DFT results

Calculations on Mg5ZnO6 in No. 65 with PBE+D3(BJ) yield a calculated smallest direct gap of 3.865 eV. With DFT-PBEsol, we obtain for the (10-10) surface of CoAl in P63/mmc (4.6 Å film) (remark: doubtful: the cells may differ in a second way, such as a distortion that only some of them made, so their differences needn't come from the stated change) an avg. NN distance rNN of 2.341 Å, a z_max − z_min of the slab's atomic positions of 2.739 Å and a minimum nearest-neighbour distance of 2.297 Å. With DFT-PBE, we obtain for the (100) surface of WPt3 in I4/mmm (5.9 Å film) an avg. NN distance rNN of 2.704 Å, a z_max − z_min of the slab's atomic positions of 3.946 Å and a minimum nearest-neighbour distance of 2.697 Å. With DFT-PBEsol, we obtain for N_O (site 2 of 3) in WO3 (tungstia) in No. 14 (dopant: N, 4.17%) a lattice constant a of 5.365 Å, a cell parameter along the b axis of 5.350 Å, a lattice parameter c of 7.762 Å, a ⟨dNN⟩ (dopant site, 2-fold coordination) of 1.937 Å and a relative variation of the volume per atom of 2.026 %. Calculations on B3Al2As5 (1 0 0) in No. 5 (8.2 Å thick film) with DFT-PBEsol yield a calculated smallest direct gap of 0.777 eV. With DFT-r2SCAN, we obtain for a sheet of ZrNCl in R-3m (1 layer) a harmonic average of the effective mass of holes over crystal directions of 2.196 m0. Calculations on Pb3SSe2 (11-20) in No. 164 (8.7 Å thick film) with DFT-PBE yield an E_surf of 0.25 J m⁻². With DFT-PBEsol, we obtain for a (110)-oriented slab of PtAl (around 13 Å in thickness) a lattice constant a of 3.057 Å, a cell parameter along the b axis of 4.324 Å, an avg. NN distance rNN of 2.604 Å and a vertical distance between the top and bottom atoms of 10.96 Å. Calculations on Sn3Bi2 (0001) in No. 164 (14.0 Å thick film) with r2SCAN+SOC yield a work function Φ of 3.96 eV. Calculations on a freestanding sheet of SiS2 (silicon(IV) sulfide) in No. 137 (2 layers thick) with HSE06@PBE yield a calculated smallest direct gap of 3.121 eV. Calculations on L10 NiFe (1 0 1) in No. 123 (6.2 Å thick film) with EAM (force field) yield an E_surf of 1.54 J m⁻². Calculations on the (010) surface of Sc2TiSiO7 in Cm (13.2 Å film) with DFT-PBE yield an electron affinity (EA) of 2.56 eV. With PBE+D3(BJ), we obtain for V_S^{0} (site 2 of 4) in WMoS4 in No. 6 (36-atom simulation cell, with respect to the elemental phases) a formation energy E_f of 3.27 eV. With DFT-PBEsol, we obtain for the (11-20) surface of GaAlAs2 in P3m1 (4.0 Å film) an avg. NN distance rNN of 2.407 Å, a z_max − z_min of the slab's atomic positions of 2.486 Å and a minimum nearest-neighbour distance of 2.404 Å. Calculations on a freestanding sheet of Tl2Ti2AsPSe10 in No. 8 (1 ML) with rev-vdW-DF2 yield an avg. NN distance rNN of 2.439 Å, a vertical distance between the top and bottom atoms of 3.568 Å, a lattice constant a of 7.269 Å and a cell parameter along the b axis of 20.97 Å. Experiment gives GeS (orthorhombic (GeS-type, Pnma)) an ionisation energy of 5.7 eV (photoemission). Calculations on a freestanding sheet of orthorhombic germanium(II) sulfide in No. 62 (3 layers thick) with revPBE yield an IP of 4.81 eV. Calculations on a neutral O interstitial in TiIr2Al in P4/mmm (32-atom cell) with DFT-r2SCAN yield a maximum change in position of a host atom of 0.350 Å. With DFT-PBEsol, we obtain for a neutral Ga vacancy in ScCu2GaO4 in P-3m1 (32-atom cell, from the pure elements) a formation energy E_f of 6.60 eV. Calculations on LaAuGe (11-20) in No. 186 (9.0 Å thick film) with WC yield a work function Φ of 3.20 eV. With DFT-PBEsol, we obtain for N_O in a sheet of CdH2O2 (substituted fraction x = 1/14) (remark: doubtful) a total magnetic moment per cell of 1 μB. With DFT-r2SCAN, we obtain for a freestanding sheet of PbSb2Te4 in No. 166 (1 ML) an IP of 5.21 eV. Calculations on H_i^{0} in In3GaP4 in No. 215 (32-atom simulation cell, with respect to the elemental phases) with DFT-PBEsol yield a formation energy E_f of 1.53 eV. Calculations on Ag2HfWS6 in No. 146 with DFT-HSE06 yield a calculated largest energy gap near the Fermi level of 0.704 eV and a calculated HOMO-LUMO energy gap ΔEHL of 0.704 eV. In experiments on C (diamond, Fd-3m), the band gap is 5.45 eV (298 K). Calculations on 4H-carbon with GLLB-SC yield a calculated Eg of 5.87 eV.